Calculated properties

[r²SCAN+SOC] La6CuAuGa4 in I4/mmm: formation enthalpy = -0.57 eV atom⁻¹
[r²SCAN] copper indium gallium sulfide Cu₂InGaS₄ in I4̄, [110] axis strained by +1.5%, remaining dimensions unchanged: strain-induced change in total energy = 1.794 meV per atom, σ (uniaxial, tension positive) = 1.897 GPa
[GGA-PBEsol] TaW3B4 in Pmm2: electron-phonon mass enhancement parameter λ = 0.486, electronic MFP λe (T = 300 K) = 7.944 nm
[SOGGA] barium hafnium nitride BaHfN₂ in I4̄2d: formation enthalpy = -1.38 eV atom⁻¹
[r²SCAN] iron cobalt germanide Fe₃Co₄Ge in P4/mmm, at 8 gigapascals: density of states within about 0.2 eV of the Fermi energy = 0.303 states/eV per atom, spin polarization P close to the Fermi level = -0.37 %, largest atomic spin magnetic moment = 3.126 Bohr magnetons
[GGA-PBEsol] barium copper oxide BaCu₂O₃ in Cmmm: formation enthalpy = -1.33 eV atom⁻¹
[r²SCAN] In₂Al₄P₃Sb₃ in P3m1: lattice parameter a = 4.209 Å, lattice parameter c = 20.73 Å, calculated density = 4.154 g/cm^3, average nearest-neighbour interatomic distance = 2.499 Å
[SevenNet-0 (machine-learned potential)] strontium scandium telluride SrSc₂Te₄ in P2/m: formation enthalpy = -1.41 eV atom⁻¹
[GGA-PBEsol] Zr-Mg compound Zr₂Mg in I4/mmm, lattice parameters set to Zr₂Cd values: (ρλ)_ab = 12.01 10⁻¹⁶ Ω m²
[r²SCAN+D3(BJ)] In₄Si₃GeO₁₄ in P1: volume per atom = 12.0 Å^3/atom
[PET-MAD-S 1.6 (machine-learned potential)] bismuth scandium fluoride BiScF₆ in R3̄: volume per atom = 19.7 Å^3/atom
[r²SCAN+D3(BJ)-ATM] barium lanthanum tantalum oxide Ba₂LaTaO₆ in R3̄, biaxially strained by -2% in the (0001) plane: static dielectric constant κ = 52.6 [observed: unstrained Ba(La0.5Ta0.5)O3 (alloy): static permittivity 37 (ceramic, microwave frequency)]
[DFT-LDA] MgPd2Cu in P4/mmm: density of states within about 0.2 eV of the Fermi energy = 0.203 states/eV per atom, Fermi velocity averaged over the Fermi surface = 8.147 10⁵ m/s
[PET-OMAD-S (machine-learned potential)] Li₂Be₂PSb in P4mm: lowest q = 0 optical phonon frequency ν_opt (minus sign if imaginary) = 109.7 cm-1
[MACE-MPA-0 (machine-learned potential)] Cd₄SSe₂Te in R3m, biaxially strained by -2% in the (101̄0) plane (remark: without LO-TO splitting): highest-frequency Γ mode without LO–TO splitting = 254 cm-1
[PET-OMAD-S (machine-learned potential)] CaPdAgSi2 in I-4m2 (remark: without LO-TO splitting): highest-frequency Γ mode without LO–TO splitting = 417 cm-1
[HSE12] Ta4NbMo2 in Cmmm (remark: doubtful: differences from other cells or methods may come from unequal k-meshes, smearings or other settings): highest Γ-point phonon frequency of the simulation cell = 329.7 cm-1
[PET-OMat-S (machine-learned potential)] Sc-Zr-Ru-Co compound ScZrRuCo in P4mm, biaxially strained by +2.4% in the (100) plane (remark: without LO-TO splitting): highest-frequency Γ mode without LO–TO splitting = 275 cm-1
[HISS] BaSrCa₂P₂O in I4mm, [001] axis strained by +1%, remaining dimensions unchanged: computed bandgap = 1.80 eV
[GGA-PBEsol] Ti4Bi2Sb5As in Amm2, +2.4% biaxial strain in the (010) plane: density of states within about 0.4 eV of the Fermi energy = 0.480 states/eV per atom, strain-induced change in total energy = 13.84 meV per atom, average in-plane normal stress (+ tensile, − compressive) = 4.154 GPa
[r²SCAN+rVV10] Sc-Zn-Ga compound Sc₂ZnGa in P4/mmm (remark: doubtful: it includes the strain energy of another functional's geometry): formation enthalpy = -0.57 eV atom⁻¹
[MACE-MPA-0 (machine-learned potential)] silver lanthanum oxide AgLaO₂ in P6₃/mmc: volume per atom = 16.5 Å^3/atom
[HSE] Cu₂S (cuprous sulfide) in Pn3̄m: volume per atom = 20.5 Å^3/atom [observed: Cu2S (P43212): volume 15.02 Å³/atom (diffraction)]
[HSE] Cu₂GeTe₃ (copper germanium telluride) in Imm2, biaxially strained by -1% in the (010) plane: density of states within about 0.2 eV of the Fermi energy = 0.058 states/eV per atom, strain-induced change in total energy = 1.727 meV per atom, average in-plane normal stress (+ tensile, − compressive) = -1.048 GPa
[RPA@r²SCAN] cubic zirconium oxide: formation enthalpy = -3.65 eV atom⁻¹ [observed: ZrO2 (baddeleyite, P21/c): formation enthalpy -258.2 kcal/mol]
[HSE] Cu2CdSiSSe3 in Cm, -0.8% uniaxial strain along [100]: lattice parameter a = 7.947 Å, length of lattice vector b = 8.052 Å, lattice parameter c = 6.712 Å, calculated density = 5.110 g/cm^3, average nearest-neighbour interatomic distance = 2.296 Å, distance from cadmium to the closest atom in its first coordination shell = 2.578 Å
[r²SCAN] CaHOF in R3m, -0.8% biaxial strain in the (0001) plane: volume per atom = 13.5 Å^3/atom
[r²SCAN] V2Mn3Al in Cmmm (remark: doubtful; without LO-TO splitting): highest-frequency Γ mode without LO–TO splitting = 361 cm-1
[HSE] beta-zinc molybdate, biaxially strained by -1.5% in the (100) plane: computed Eg^dir = 3.815 eV, strain-induced change in total energy = 3.719 meV per atom, average in-plane normal stress (+ tensile, − compressive) = -3.663 GPa [observed: unstrained ZnMoO4 (wolframite, P2/c): band gap 3.22 eV]
[CHGNet 0.3.0 (machine-learned potential)] RuB (ruthenium monoboride) in P6̄m2 (remark: without LO-TO splitting): highest-frequency Γ mode without LO–TO splitting = 317 cm-1
[DFT-LDA] zirconium tungsten nitride Zr₂WN₃ in P3̄m1: density of states within about 0.2 eV of the Fermi energy = 0.432 states/eV per atom
[WC] α-germanium monotelluride in R3m, +2% axial strain in the [112̄0] direction: volume per atom = 26.4 Å^3/atom [observed: unstrained GeTe (Fm-3m): volume 27.27 Å³/atom (diffraction)]